Computed values

Task: estimate the HSE06 result for wurtzite zinc oxide (space group P6<sub>3</sub>mc).
Answer: computed energy band gap 2.50 eV
As measured, it has a band gap of 3.4 eV (298 K).

Task: estimate the PBE result for antifluorite potassium selenide.
Answer: computed energy band gap 2.09 eV

Task: estimate the LDA+U result for CdZnS2 (space group P-4m2).
Answer: computed energy band gap 1.40 eV

Task: estimate the GW (G₀W₀@PBE) result for rocksalt calcium sulfide (space group Fm-3m).
Answer: computed energy band gap 4.08 eV
When it is measured, the band gap is 4.43 eV (roughly, an indirect gap between Γ and X, at an unstated temperature).